DFT results

Crystal  Space group  Case  lab value  Functional  Result
Mn2CrO6  C2/m  -  -  r2SCAN  ΔHf -2.04 eV atom⁻¹
CdAs2Te4  R-3m  -  -  r2SCAN  O2 uptake by weight in the first reaction step 6.2 %
KCuO2  Cmcm  NM calculation  -  r2SCAN  crystallographic density Dx 3.24 g/cm3; cohesive energy 3.77 eV atom⁻¹
chalcopyrite AgGaSe2  I-42d  -  -  r2SCAN  net magnetization 0.00 μ_B/atom
Na4Al3Si3O12(O2)  C2  -  -  r2SCAN  volume per atom 14.2 Å^3/atom
TaI3Br  Pm  -  -  r2SCAN+rVV10  crystallographic density Dx 6.10 g/cm3; E_hull (compound itself excluded from the hull) 14 meV per atom; cohesive energy 3.49 eV atom⁻¹
HfCuSn  P6_3/mmc  -  -  r2SCAN  volume per atom 18.5 Å^3/atom
Ba2AuI5  C2/m  -  -  HSE06  computed direct gap Eg^dir 4.19 eV; crystallographic density Dx 4.53 g/cm3
SmCuTeSe  P2_1/c  -  -  PBE  ΔHf -1.10 eV atom⁻¹
Ra3In2O5Cl2  I4/mmm  -  -  r2SCAN+rVV10  VB-edge O(p) orbital fraction 93 %
Pb2LuSbO6  Fm-3m  -  -  r2SCAN  volume per atom 14.1 Å^3/atom
MoBe22  Fd-3m  -  -  r2SCAN  G-modulus 159 GPa; modulus of elasticity 341 GPa
Ag2NiO4  Imma  -  -  r2SCAN  volume per atom 11.8 Å^3/atom
Y3Al3Si2B  P-62m  -  -  r2SCAN  crystallographic density Dx 4.16 g/cm3; cohesive energy 4.80 eV atom⁻¹; electronic density of states at the Fermi level N(EF) 0.398 per eV per atom
Li6SrON2  R3m  -  -  HSE06  computed energy band gap 2.73 eV
xenotime YPO4  I4_1/amd  -  optical gap = 8.55 eV (powder, 7 K, exciton peak in VUV luminescence excitation spectrum)  G0W0 from r2SCAN  min. Eg^dir (G0W0, r2SCAN start) 9.25 eV; offset of the smallest direct gap above the band gap in G0W0 starting from r2SCAN 0.03 eV
Mn6FeGaSi2  I4/m  -  -  r2SCAN  crystallographic density Dx 6.96 g/cm3; cohesive energy 3.83 eV atom⁻¹; electronic density of states at the Fermi level N(EF) 0.29 per eV per atom
CuNBr  P-3m1  -  -  r2SCAN+D3  ΔHf -0.22 eV atom⁻¹
BaLa4PtSi4  Cmcm  -  -  r2SCAN  net magnetization 0.08 μ_B/atom
Na2CaBr4  Fd-3m  -  -  PBE  crystallographic density Dx 2.86 g/cm3; E_hull (compound itself excluded from the hull) 63 meV per atom; cohesive energy 3.10 eV atom⁻¹
NaHCl2  R-3m  -  -  PBE  K0 16 GPa
K3As2F9  P321  -  -  r2SCAN+rVV10  computed energy band gap 4.55 eV
CuVI3  R-3c  -  -  PBE  computed energy band gap 0.52 eV
Pt6BeB  Fm-3m  NM calculation  -  r2SCAN  ΔHf 0.37 eV atom⁻¹